Calculated properties

Calculations on Al2SbSe4 (space group P4/nnc) with HSE06+D3 yield a theoretical smallest valence-to-conduction band separation at the same k-point of 2.74 eV, a density ρ of 4.74 g/cc and a ΔE vs. competing phases of 12 meV/atom.

With HSE06, we obtain for BaIn₄Se₇ (space group Pc, monoclinic) a theoretical smallest valence-to-conduction band separation at the same k-point of 2.12 eV.

Calculations on ordered Mg₀.₅Zn₀.₅S (space group I4̄2d, tetragonal) with HSE06 yield a theoretical smallest valence-to-conduction band separation at the same k-point of 3.88 eV, a density ρ of 2.99 g/cc and a ΔE vs. competing phases of 19 meV/atom.

Calculations on Ba₃MnO₅ (space group I4/mcm, tetragonal) with r2SCAN+U yield a theoretical smallest valence-to-conduction band separation at the same k-point of 1.42 eV.

Calculations on aragonite CaCO3 (space group Pnma) with HSE06 yield a theoretical smallest valence-to-conduction band separation at the same k-point of 6.22 eV.

Experimentally, AgAlS2 (I-42d) has a band gap of 3.13 eV (single crystal, room-temperature gap). Calculations on AgAlS2 (space group P3m1) with HSE06 yield a theoretical smallest valence-to-conduction band separation at the same k-point of 2.97 eV.

With r2SCAN+U, we obtain for Ba₂MgCoV₂F₁₄ (space group C2/c, monoclinic) a theoretical smallest valence-to-conduction band separation at the same k-point of 1.83 eV.

Calculations on Li₂MgSi (space group P4̄3m, cubic) with HSE06 yield a theoretical smallest valence-to-conduction band separation at the same k-point of 0.59 eV.